[r²SCAN+rVV10] BaCu in P63/mmc: modulus of rigidity (G) = 7.4 GPa, modulus of elasticity = 19.6 GPa, Poisson's coefficient ν = 0.33, density = 4.79 g/cm³, bulk modulus under hydrostatic loading = 18.0 GPa, universal anisotropy index (5G_V/GR + KV/KR − 6) = 2.9
[r²SCAN] SmZrF7 in P2_1, monoclinic: modulus of rigidity (G) = 29.5 GPa, modulus of elasticity = 74.5 GPa, Poisson's coefficient ν = 0.26, density = 4.27 g/cm³, bulk modulus under hydrostatic loading = 49.6 GPa, universal anisotropy index (5G_V/GR + KV/KR − 6) = 3.4
[r²SCAN+rVV10] Na2Tl2P2S6 in C2/m, monoclinic: modulus of rigidity (G) = 9.3 GPa, modulus of elasticity = 25.0 GPa, Poisson's coefficient ν = 0.34, density = 3.90 g/cm³, bulk modulus under hydrostatic loading = 24.3 GPa, universal anisotropy index (5G_V/GR + KV/KR − 6) = 2.4
[r²SCAN] CrGa2 in P4/mmm, tetragonal: modulus of rigidity (G) = 52.7 GPa, modulus of elasticity = 128 GPa, Poisson's coefficient ν = 0.21, density = 6.18 g/cm³, bulk modulus under hydrostatic loading = 73.2 GPa, universal anisotropy index (5G_V/GR + KV/KR − 6) = 2.6
[r²SCAN] SrLaAuIn in F-43m, cubic: modulus of rigidity (G) = 15.4 GPa, modulus of elasticity = 41.7 GPa, Poisson's coefficient ν = 0.36, density = 7.55 g/cm³, bulk modulus under hydrostatic loading = 48.2 GPa, universal anisotropy index (5G_V/GR + KV/KR − 6) = 1.5
[r²SCAN] TmWO4Cl in P-1, triclinic: modulus of rigidity (G) = 28.0 GPa, modulus of elasticity = 74.5 GPa, Poisson's coefficient ν = 0.33, density = 6.36 g/cm³, bulk modulus under hydrostatic loading = 70.0 GPa, universal anisotropy index (5G_V/GR + KV/KR − 6) = 2.0
[r²SCAN] rubidium bichromate in C2/c, monoclinic: modulus of rigidity (G) = 9.1 GPa, modulus of elasticity = 23.7 GPa, Poisson's coefficient ν = 0.30, density = 3.29 g/cm³, bulk modulus under hydrostatic loading = 19.4 GPa, universal anisotropy index (5G_V/GR + KV/KR − 6) = 2.0 [experiment: Rb2Cr2O7 (triclinic, P-1): density 3.125 g/cm³]
[r²SCAN] Sn in P6/mmm: modulus of rigidity (G) = 25.8 GPa, modulus of elasticity = 66.8 GPa, Poisson's coefficient ν = 0.29, density = 7.17 g/cm³, bulk modulus under hydrostatic loading = 54.0 GPa, universal anisotropy index (5G_V/GR + KV/KR − 6) = 2.1 [experiment: Sn (I41/amd): shear modulus 20 GPa, Poisson's ratio 0.36, bulk modulus 52 GPa (polycrystal, annealed, commercial purity); Sn (body-centred tetragonal, I41/amd): Young's modulus 55 GPa; Sn (β (white, body-centred tetragonal), I41/amd): density 7.29 g/cm³]
[r²SCAN+rVV10] BaTh2S5 in P2_1/c, monoclinic: modulus of rigidity (G) = 37.4 GPa, modulus of elasticity = 95.4 GPa, Poisson's coefficient ν = 0.28, density = 6.34 g/cm³, bulk modulus under hydrostatic loading = 70.2 GPa, universal anisotropy index (5G_V/GR + KV/KR − 6) = 0.09
[r²SCAN] AuCdSb in F-43m, cubic: modulus of rigidity (G) = 16.3 GPa, modulus of elasticity = 45.9 GPa, Poisson's coefficient ν = 0.41, density = 9.94 g/cm³, bulk modulus under hydrostatic loading = 80.6 GPa, universal anisotropy index (5G_V/GR + KV/KR − 6) = 0.29
[r²SCAN] La4Cu2Ag5 in P2/m, monoclinic: modulus of rigidity (G) = 13.2 GPa, modulus of elasticity = 36.7 GPa, Poisson's coefficient ν = 0.40, density = 7.48 g/cm³, bulk modulus under hydrostatic loading = 58.3 GPa, universal anisotropy index (5G_V/GR + KV/KR − 6) = 0.84
[r²SCAN] CaPdZn4 in F-43m, cubic: modulus of rigidity (G) = 50.1 GPa, modulus of elasticity = 127 GPa, Poisson's coefficient ν = 0.27, density = 7.13 g/cm³, bulk modulus under hydrostatic loading = 90.2 GPa, universal anisotropy index (5G_V/GR + KV/KR − 6) = 0.00
[r²SCAN+U+rVV10] Mn(H2SO4)2(HSO4)2 in P2_1/c, monoclinic: modulus of rigidity (G) = 14.5 GPa, modulus of elasticity = 35.7 GPa, Poisson's coefficient ν = 0.23, density = 2.53 g/cm³, bulk modulus under hydrostatic loading = 19.1 GPa, universal anisotropy index (5G_V/GR + KV/KR − 6) = 1.4
[r²SCAN] CaLaSn in I4/mmm, tetragonal: modulus of rigidity (G) = 30.6 GPa, modulus of elasticity = 74.5 GPa, Poisson's coefficient ν = 0.22, density = 4.93 g/cm³, bulk modulus under hydrostatic loading = 43.9 GPa, universal anisotropy index (5G_V/GR + KV/KR − 6) = 0.40
[r²SCAN+U] Er5Mo2O12 in C2: modulus of rigidity (G) = 73.9 GPa, modulus of elasticity = 194 GPa, Poisson's coefficient ν = 0.31, density = 8.32 g/cm³, bulk modulus under hydrostatic loading = 174 GPa, universal anisotropy index (5G_V/GR + KV/KR − 6) = 0.46
[r²SCAN+rVV10] TiNbTe4 in P2/m: modulus of rigidity (G) = 17.9 GPa, modulus of elasticity = 45.2 GPa, Poisson's coefficient ν = 0.26, density = 6.46 g/cm³, bulk modulus under hydrostatic loading = 29.2 GPa, universal anisotropy index (5G_V/GR + KV/KR − 6) = 2.6